How well do first-principles methods describe Na3TeF (Pm-3m)?

Lattice constant a: calculated: hybrid DFT (HSE06) 4.686 Å; DFT-PBEsol 4.674 Å; DFT (r2SCAN) 4.66 Å | measured: 4.703 Å (powder, X-ray diffraction)